DFT results

Mo3CoB3 (space group Cmcm) / DFT (PBE) / highest spin moment of any atom 0.000 Bohr magnetons
Pb2Mn3O9 (space group Cc, no. 9) / PBE+U / highest spin moment of any atom 3.790 Bohr magnetons
MnCdO2 (space group R-3m, no. 166), (0001) biaxial strain, ε = +1.5% / DFT (PBE) (remark: not the ground state) / highest spin moment of any atom 4.413 Bohr magnetons / E_strain 3.283 meV/atom / average of the two in-plane principal stresses (tension taken as positive) 3.017 GPa / mean magnitude of the group velocity on the Fermi surface 2.402 10⁵ m/s
Cs4RhPtF12 (space group P-3m1) / PW91 / highest spin moment of any atom 0.652 Bohr magnetons
K2CoAlF7 (space group Imma) / PBE+U / highest spin moment of any atom 2.810 Bohr magnetons
barium manganese arsenide (space group I4/mmm, no. 139), (001) biaxial strain, ε = +1% / DFT (LDA) / highest spin moment of any atom 2.924 Bohr magnetons; vs experiment: unstrained BaMn2As2 (ThCr2Si2 type, I4/mmm): ordered moment = 3.9 μB (for Mn)
Cr4BiLiO8 (space group I-4m2, no. 119) / PW91 / highest spin moment of any atom 2.729 Bohr magnetons
La4Fe3Si5 (space group Amm2) / DFT (PBE) / highest spin moment of any atom 1.770 Bohr magnetons
MoCo2Ba3O9 (space group P63/mmc, no. 194) / DFT (r2SCAN) / highest spin moment of any atom 0.000 Bohr magnetons
Cu2Cs2Cl3Br3 (space group Cm, no. 8) / DFT (PBEsol) / highest spin moment of any atom 0.421 Bohr magnetons
CoPbBO4 (space group Pnma, no. 62) / PBE+U / highest spin moment of any atom 0.000 Bohr magnetons
RbNiCl3 (space group P63/mmc), -1% uniaxial strain along [0001] / PBE+U / highest spin moment of any atom 1.683 Bohr magnetons; vs experiment: unstrained RbNiCl3 (hexagonal, P63/mmc): ordered moment = 1.5 μB (for Ni, 4.2 K)
Ni2MnW3C (space group Fd-3m, no. 227) / DFT (PBE) / highest spin moment of any atom 2.140 Bohr magnetons
MnCd2SiO6 (space group Fm-3m, no. 225) / DFT (PBE) (remark: not the ground state) / highest spin moment of any atom 2.483 Bohr magnetons
VMg2O4 (space group Fd-3m, no. 227), AFM stacking of FM (001) layers / PBE+U / highest spin moment of any atom 1.122 Bohr magnetons
AgFeC2O6 (space group R-3), -3% uniaxial strain along [0001] / revPBE (remark: not the ground state) / highest spin moment of any atom 4.044 Bohr magnetons
Cs2Co2As2O7 (space group Cm) / DFT (r2SCAN) / highest spin moment of any atom 2.860 Bohr magnetons
Bi2Cr2Mn2O9 (space group Pbam) / PBE+U / highest spin moment of any atom 4.520 Bohr magnetons
Mn4ZnCoO8 (space group F-43m, no. 216) / PBE+U / highest spin moment of any atom 4.080 Bohr magnetons
Ni2P2S3Se3 (space group R3) / DFT (LDA) / highest spin moment of any atom 0.860 Bohr magnetons
FeZnTe2 (space group P-4m2), +3.6% biaxial strain in the (001) plane / rev-vdW-DF2 / highest spin moment of any atom 2.796 Bohr magnetons / E_strain 8.330 meV/atom / average of the two in-plane principal stresses (tension taken as positive) 1.457 GPa
cadmium iron oxide (space group I41/amd, no. 141), [110]–[001] shear strain: +4.5% / DFT (PBEsol) / highest spin moment of any atom 3.655 Bohr magnetons / E_strain 4.194 meV/atom / shear component of the stress tensor 2.600 GPa
Pt16La5Gd2 (space group I-42m, no. 121) / PBE+U / highest spin moment of any atom 6.900 Bohr magnetons
yavapaiite-type MoBaP2O8 / hybrid DFT (HSE06) / highest spin moment of any atom 1.708 Bohr magnetons; vs experiment: ordered moment = 1.42 μB (for Mo, with a calculated covalent form factor, at 1.5 K, by neutron diffraction, on a powder)
Ag2ReCl6 (space group R-3, no. 148), (0001) biaxial strain, ε = -2.4% / DFT (LDA) / highest spin moment of any atom 2.284 Bohr magnetons
VOBr, sheet, +1.5% biaxial strain in its plane / r2SCAN+rVV10 / highest spin moment of any atom 1.886 Bohr magnetons
MgMnSSe (space group Pmm2) / WC (remark: not the ground state) / highest spin moment of any atom 4.281 Bohr magnetons
Na2CuF4 (space group P21/c) / DFT (PBE) / highest spin moment of any atom 0.709 Bohr magnetons
Ba3CoMnO6 (space group R-3c) / PBE+U / highest spin moment of any atom 4.190 Bohr magnetons
Mn2LiS4 (space group Fd-3m, no. 227), uniaxial strain ε = -2.25% along [110] / DFT (PBE) / highest spin moment of any atom 2.460 Bohr magnetons / E_strain 1.972 meV/atom / σ (uniaxial, tension positive) -1.712 GPa
Co3GeSnS2 (space group R-3m) / DFT (LDA) (remark: doubtful: the smearing may have much effect on the result) / highest spin moment of any atom 0.000 Bohr magnetons
VGaS2Se2 (space group Pm, no. 6) / DFT (LDA) (remark: doubtful) / highest spin moment of any atom 0.000 Bohr magnetons